{"compound": "L21 MnCo2Ge", "system": "ε_biax = +1.6% in the (001) plane, all other strains zero", "method": "PET-OMat-S (machine-learned potential)", "strain energy [meV/atom]": 7.864, "mean in-plane stress (negative in compression) [GPa]": 6.418}
{"compound": "Au4In3Sn3", "space_group": "P2/c", "method": "HSE06", "near-Fermi-level density of states (DOS, window half-width ≈ 0.4 eV) [states/eV per atom]": 0.348}
{"compound": "TaVGe", "space_group": "P-62m", "method": "r2SCAN", "remark": "doubtful", "average volume per atom [Å³/atom]": 15.5}
{"compound": "SrCaCo4N4", "space_group": "I422", "method": "PBEsol", "enthalpy of formation [eV atom⁻¹]": -0.43}
{"compound": "W3Mo4", "space_group": "Fmm2", "method": "MACE-MPA-0 (machine-learned potential)", "average volume per atom [Å³/atom]": 15.8}
{"compound": "hexagonal-diamond germanium", "space_group": "P6_3/mmc", "system": "shear strain of +3% between the [0001] and [1-100] directions", "method": "r2SCAN", "remark": "doubtful: the gap is so narrow that the bands may be crossed or inverted", "computed band gap [eV]": 0.02}
{"compound": "Zn2Ga2S2Se3", "space_group": "P-3m1", "method": "rev-vdW-DF2", "directionally averaged hole effective mass (harmonic mean) [mₑ]": 0.373, "Hill shear modulus [GPa]": 23.18, "Young's modulus E in the Hill approximation [GPa]": 58.74, "single-crystal elastic constant C11 [GPa]": 102.5, "single-crystal elastic constant C12 [GPa]": 37.51}
{"compound": "HfPt2Ni", "space_group": "I4/mmm", "method": "HISS", "average volume per atom [Å³/atom]": 15.0}
{"compound": "TiCrP8", "space_group": "C2", "method": "LAK", "remark": "doubtful: it includes the strain energy of another functional's geometry", "enthalpy of formation [eV atom⁻¹]": -0.28}
{"compound": "LuHO2", "space_group": "P2_1/m", "method": "PBEsol", "mass density [g/cm³]": 8.483, "⟨d_NN⟩ [Å]": 1.590, "a [Å]": 4.229, "lattice parameter b [Å]": 3.519, "lattice constant c [Å]": 5.801, "interaxial angle β in the conventional cell [°]": 109.4}
{"compound": "Fe3Co4Pd", "space_group": "Pm", "system": "-0.75% biaxial strain parallel to (001)", "method": "PBEsol", "near-Fermi-level density of states (DOS, window half-width ≈ 0.2 eV) [states/eV per atom]": 0.858, "spin polarization near the Fermi level [%]": -61.94, "largest atomic spin magnetic moment [μ_B]": 2.645, "strain energy [meV/atom]": 0.546, "mean in-plane stress (negative in compression) [GPa]": -1.054}
{"compound": "Cu3NbS3Se", "space_group": "R3m", "method": "HSE06", "computed minimum direct band gap [eV]": 3.103}
{"compound": "Lu3AlO6", "space_group": "Cmc2_1", "method": "r2SCAN", "enthalpy of formation [eV atom⁻¹]": -3.75}
{"compound": "MgCdHg2Se4", "space_group": "P3m1", "system": "-1% biaxial strain parallel to (0001)", "method": "r2SCAN", "a [Å]": 4.288, "lattice constant c [Å]": 28.45, "mass density [g/cm³]": 6.258, "⟨d_NN⟩ [Å]": 2.631, "d_min(Mg–first shell) [Å]": 2.574, "maximum first-shell Mg–neighbour separation r_max [Å]": 2.596}
{"compound": "LaSc6InN8", "space_group": "C2/m", "method": "PBEsol", "average volume per atom [Å³/atom]": 12.3}
{"compound": "In4SeS2", "space_group": "R-3m", "method": "HSE06", "computed band gap [eV]": 0.00}
{"compound": "CrSI", "space_group": "Pmmn", "method": "HSE06", "computed band gap [eV]": 1.26}
{"compound": "Ru13Ir3", "space_group": "P4/mmm", "method": "HSE06", "magnetization M [μB/atom]": 0.94}
{"compound": "HfNb2Mo", "space_group": "Immm", "method": "PBEsol", "near-Fermi-level density of states (DOS, window half-width ≈ 0.2 eV) [states/eV per atom]": 1.091, "Fermi velocity averaged over the Fermi surface [10⁵ m/s]": 4.240}
{"compound": "molybdenum monoboride", "space_group": "I4_1/amd", "system": "-1.5% [001] uniaxial strain", "method": "MACE-MPA-0 (machine-learned potential)", "average volume per atom [Å³/atom]": 10.3, "measured": "unstrained MoB (I41/amd): volume = 10.23 Å³/atom (diffraction)"}
{"compound": "TaCr8", "space_group": "I4/mmm", "method": "r2SCAN", "near-Fermi-level density of states (DOS, window half-width ≈ 0.2 eV) [states/eV per atom]": 0.565}
{"compound": "Pt2HfGe2", "space_group": "I4/mmm", "method": "rVV10", "remark": "doubtful: it relaxed to a cell whose proportions differ from the given one's by over 8%", "near-Fermi-level density of states (DOS, window half-width ≈ 0.2 eV) [states/eV per atom]": 0.443}
{"compound": "La3Cu3Bi4", "space_group": "I-43d", "method": "GW (G0W0 from r2SCAN)", "computed band gap [eV]": 0.62}
{"compound": "Na2Hg2CaBi2", "space_group": "R-3m", "system": "-1% biaxial strain parallel to (0001)", "method": "r2SCAN+SOC", "near-Fermi-level density of states (DOS, window half-width ≈ 0.2 eV) [states/eV per atom]": 0.334}
{"compound": "Cs2Eu2AsSb", "space_group": "P4mm", "method": "PBEsol+D3(BJ)+U+SOC", "directionally averaged hole effective mass (harmonic mean) [mₑ]": 0.933, "largest atomic spin magnetic moment [μ_B]": 6.721, "maximum magnitude of the site-projected orbital moment [μ_B]": 0.024}
{"compound": "CsCl-type ruthenium aluminide", "system": "+0.8% biaxial strain parallel to (110)", "method": "r2SCAN", "average volume per atom [Å³/atom]": 13.4, "measured": "unstrained RuAl (Pm-3m): volume = 13.39 Å³/atom (diffraction)"}
{"compound": "Ge4RuP4", "space_group": "P1", "method": "MS2", "remark": "doubtful: it includes the strain energy of another functional's geometry", "enthalpy of formation [eV atom⁻¹]": -0.24}
{"compound": "Mg4S2I3Br", "space_group": "Cm", "method": "EV93", "direction-averaged optical dielectric constant": 4.282, "orientationally averaged refractive index in the long-wavelength limit": 2.069}
{"compound": "ZrSnSi2O8", "space_group": "I-4", "system": "-1.5% biaxial strain parallel to (001)", "method": "mBJ", "computed band gap [eV]": 4.57}
{"compound": "NbRuNiSi3", "space_group": "R3m", "method": "PBEsol", "enthalpy of formation [eV atom⁻¹]": -0.41}
{"compound": "MoZrN2", "space_group": "P-6m2", "method": "LDA", "near-Fermi-level density of states (DOS, window half-width ≈ 0.2 eV) [states/eV per atom]": 0.467}
{"compound": "DyHO2", "space_group": "P2_1/m", "method": "HSE06", "remark": "doubtful", "computed band gap [eV]": 5.11}